Computed values

When In3N7Sc4 (R-3m) (R-3m chemical order, 29% hetero-pairs) is calculated with PBE, the formation energy is -0.94 eV/atom.

When AsGaIn2Sb2 (Imm2) is calculated with PBE+D3(BJ) (remark: doubtful), the shear modulus (Hill average) is 24.38 GPa, the Young's modulus (Hill average) is 62.32 GPa, the Poisson's ratio (Hill average) is 0.278, the Vickers hardness (empirical estimate) is 3.681 GPa, the longitudinal speed of sound in a polycrystal is 3.791 km/s and the transverse speed of sound in a polycrystal is 2.102 km/s.

We ran PBE+D3(BJ) on CuAlCl4 (cuprous aluminum tetrachloride) (P-42c) (uniaxially strained by -0.5% along [001]) and found that its energy relative to the unstrained cell is 0.047 meV/atom and its uniaxial stress, positive in tension is -0.074 GPa.

When NiPd (P4/mmm) (P4/mmm order with 22% unlike pairs) is calculated with SCAN, the net magnetic moment is 0.51 μB/atom.

When γ''-NbNi3 (I4/mmm) is calculated with WC, the density of states within about 0.2 eV of the Fermi level is 0.435 states/eV per atom and the mean Fermi velocity is 3.900 10⁵ m/s.

We ran MACE-MPA-0 (machine-learned potential) on C2NbSn (P-4m2) and found that its shear modulus (Hill average) is 32.49 GPa, its Young's modulus (Hill average) is 86.84 GPa, its elastic constant C11 is 145.4 GPa, its elastic constant C12 is 44.50 GPa, its elastic constant C13 is 70.15 GPa and its elastic constant C33 is 136.5 GPa.

We ran PBEsol on Pb2SeTe (P4/mmm) and found that its volume is 31.1 Å³/atom.

When MoS2Se2Ti (Pm) is calculated with HSE06, the calculated band gap is 0.00 eV.

We ran HSE06@PBE on S5SeZn6 (P3m1) (biaxial ε_∥ = -3%, (0001) plane) and found that its calculated smallest direct gap is 2.627 eV.

We ran r²SCAN on O6Pb2SnTi (P4mm) (biaxial ε_∥ = +1%, (001) plane) and found that its volume is 13.4 Å³/atom.

We ran PBE+D3(BJ) on GaS2Se2V (P-4m2) and found that its calculated band gap is 0.00 eV.

We ran PBEsol on HfO8Ti3 (C2/m) (uniaxially strained by -3% along [010]) and found that its lattice constant a is 9.359 Å, its lattice constant b is 5.847 Å, its lattice constant c is 4.703 Å, its density is 5.808 g/cm³, its mean distance to the nearest neighbour is 1.938 Å and its shortest distance from Hf to its first shell of neighbours is 2.036 Å.

We ran r2SCAN+D3(BJ)-ATM+SOC on CN3Zr4 (Pm-3m) (biaxial ε_∥ = -1.2%, (001) plane) and found that its density of states within about 0.2 eV of the Fermi level is 0.272 states/eV per atom.

When Bi2CaMn (P4/nmm) (biaxial ε_∥ = -3%, (110) plane) is calculated with LDA (VWN), the density of states within about 0.2 eV of the Fermi level is 0.443 states/eV per atom and the largest spin moment on one atom is 3.472 μB. Measurements on unstrained Bi2CaMn (P4/nmm) find an ordered moment of 3.68 μB (single crystal, for Mn, 50 K, single-crystal neutron diffraction).

We ran PW91 on GaInO6Sc2 (P-3m1) (biaxial ε_∥ = +0.8%, (0001) plane) and found that its calculated band gap is 2.09 eV.

We ran PET-OMAD-S (machine-learned potential) on Li4NbO4 (I4/m) (biaxial ε_∥ = +1%, (001) plane) and found that its energy relative to the unstrained cell is 1.159 meV/atom and its mean in-plane stress, positive in tension is 1.654 GPa.

When YSc4In3N8 (Pm) (-2% biaxial strain in the (001) plane) is calculated with PBEsol, the mean electron effective mass is 0.42 m_e.

When CrTiNbN3 (P3m1) is calculated with PBE, the volume is 9.7 Å³/atom.

When CdMgO8W2 (P2) is calculated with MS2 (remark: doubtful), the hole mass (harmonic mean over directions) is 2.403 m_e.

When BaMoSe4 (I41/a) is calculated with HSE06@PBE, the calculated smallest direct gap is 1.289 eV.

We ran r²SCAN on CaO2Zn (R3m) and found that its volume is 14.5 Å³/atom.

We ran MACE-MPA-0 (machine-learned potential) on CoIrNi2Si4 (Pm) and found that its bulk modulus is 172 GPa.

When MnS (manganese sulfide) (P63/mmc) (with the lattice vectors of NiS) is calculated with PBEsol (remark: doubtful), the mean Fermi velocity is 2.510 10⁵ m/s.

When SnTh (Pm-3m) is calculated with PBEsol+SOC, the formation energy is -0.46 eV/atom.